Heusler MnCo2Si in Fm-3m, zinc dopant on a silicon site (ZnSi), 1 in 8 | PBEsol (remark: doubtful: the average over energy may be far from the value at the Fermi level itself, and can even change the other way) | spin polarization near the Fermi level 67.78 %
MnFe, thin film exposing the (101) face, about 8 Å thick ({111} on the underlying cubic axes), with Pt for the outermost Mn | PBEsol (remark: doubtful) | spin polarization near the Fermi level -5.71 % | maximum spin magnetic moment on a single atom 1.642 μ_B
Co3Fe in Pm-3m, (111) surface, 6.0 Å film | PBEsol | spin polarization near the Fermi level -53.93 % | maximum spin magnetic moment on a single atom 2.718 μ_B
TiCr3Fe4S8 in P-3m1 | LDA (remark: not the ground state; doubtful: the average over energy may be far from the value at the Fermi level itself, and can even change the other way) | spin polarization near the Fermi level -37.04 %
Fe2AlB2 in Cmmm, C substituting for B, 25% C | LDA | spin polarization near the Fermi level -33.67 % | net magnetic moment of the simulation cell (spin only) 5.604 μ_B | maximum spin magnetic moment on a single atom 1.469 μ_B
Fe2CoNiB2 in Fmm2, (110) surface, 7.0 Å film | LDA | spin polarization near the Fermi level -37.56 %
TiCrFe2S4 in P2/m | RPBE (remark: doubtful: the average over energy may be far from the value at the Fermi level itself, and can even change the other way) | spin polarization near the Fermi level -75.01 %
Ni3Fe, thin film exposing the (111) face, about 10 Å thick, with Co for the outermost Ni | PBE (remark: doubtful) | spin polarization near the Fermi level -65.24 %
FeCl2 in P42/mnm, (100) surface, 14.9 Å film | PBE (remark: not the ground state) | spin polarization near the Fermi level -100 % | maximum spin magnetic moment on a single atom 3.458 μ_B
PdNi3 in P4/mmm, silver dopant on a palladium site (AgPd), 25% Ag | PBE (remark: doubtful: the average over energy may be far from the value at the Fermi level itself, and can even change the other way) | spin polarization near the Fermi level -64.48 %
CdNiO2 in P3m1, (11-20) surface, 6.5 Å film | LDA (remark: doubtful) | spin polarization near the Fermi level -53.46 %
CoCuAl2 in P4/mmm, neutral aluminum on the copper site (AlCu), 32-atom cell | LDA (remark: doubtful: the run may have ended in a false, metastable or unconverged electronic or spin state) | spin polarization near the Fermi level -0.71 % | net magnetic moment of the simulation cell (spin only) 0.511 μ_B | maximum spin magnetic moment on a single atom 0.074 μ_B
Ni2Cu3 in Immm, (001) surface, 12.7 Å film | PBEsol (remark: doubtful) | spin polarization near the Fermi level -52.83 %
Fe4Ni in Fmmm | PBE (remark: doubtful) | spin polarization near the Fermi level -26.11 %
L10 FePt in P4/mmm, (110) surface, 11.4 Å film | PBEsol (remark: doubtful) | spin polarization near the Fermi level -41.06 %
AlCu3, (111) film, about 8 Å thick, with Fe for the outermost Al | PBE | spin polarization near the Fermi level -39.75 % | maximum spin magnetic moment on a single atom 2.891 μ_B
B2 CoTi in Pm-3m, (110) surface, 16.9 Å film | PBE | spin polarization near the Fermi level 34.92 %
corundum V2O3 in R-3c | r2SCAN+D3(BJ)-ATM (remark: doubtful: the result may owe much to the strain of another method's geometry) | spin polarization near the Fermi level 87.26 % | maximum spin magnetic moment on a single atom 1.495 μ_B [measured: ordered moment = 1.2 μB (for V)]
Mn2CoNi in P4/mmm, (110) surface, 8.1 Å film | PBEsol | spin polarization near the Fermi level 36.16 % | maximum spin magnetic moment on a single atom 3.281 μ_B
FePt2Hg in P4/mmm, (110) surface, 8.1 Å film | LDA (remark: doubtful) | spin polarization near the Fermi level -60.57 %
MnS2 in Pa-3 | PBEsol | spin polarization near the Fermi level -94.60 % | maximum spin magnetic moment on a single atom 1.097 μ_B [measured: MnS2 (pyrite, Pa-3): ordered moment = 5 μB (for Mn)]
bcc Fe in Im-3m | LDA (remark: doubtful: the pseudopotential, basis or grid may have caused an error) | spin polarization near the Fermi level 16.49 % | maximum spin magnetic moment on a single atom 2.302 μ_B [measured: ordered moment = 2.2 μB (for Fe, by neutron scattering)]
Heusler VMn2Al | RPBE (remark: doubtful: the average over energy may be far from the value at the Fermi level itself, and can even change the other way) | spin polarization near the Fermi level -87.71 %
HfCo2 in Fd-3m, iron dopant on a cobalt site (FeCo), 1 in 16 | RPBE (remark: doubtful) | spin polarization near the Fermi level -30.30 % | net magnetic moment of the simulation cell (spin only) 9.827 μ_B | maximum spin magnetic moment on a single atom 1.781 μ_B
GdPd3 in Pm-3m, (111) surface, 4.7 Å film | PBEsol (remark: doubtful) | spin polarization near the Fermi level 22.27 %
L12 Pt3Mn in Pm-3m, (111) surface, 9.1 Å film | r²SCAN | spin polarization near the Fermi level -9.76 % | maximum spin magnetic moment on a single atom 4.245 μ_B
Au in Fm-3m, Fe substituting for Au, 1 in 27 | MS2 | spin polarization near the Fermi level -25.56 % | net magnetic moment of the simulation cell (spin only) 2.436 μ_B | maximum spin magnetic moment on a single atom 2.977 μ_B
Hf2TiVN4 in P2/m, bismuth dopant on a vanadium site (Bi_V), 1 in 4 | PBE | spin polarization near the Fermi level -3.52 %
Fe3Co in Pmma, Ni substituting for Co, 12.5% Ni | PBEsol | spin polarization near the Fermi level -9.18 % | net magnetic moment of the simulation cell (spin only) 71.47 μ_B | maximum spin magnetic moment on a single atom 2.625 μ_B
L12 PtNi3 in Pm-3m, (111) surface, 10.6 Å film | r²SCAN | spin polarization near the Fermi level -74.66 % | maximum spin magnetic moment on a single atom 1.018 μ_B
NiFe in C2, (100) surface, 6.0 Å film | r²SCAN (remark: doubtful) | spin polarization near the Fermi level -70.34 %
MnPtSb in F-43m, As substituting for Sb, 1 in 8 | PBEsol (remark: doubtful: the average over energy may be far from the value at the Fermi level itself, and can even change the other way) | spin polarization near the Fermi level 76.21 %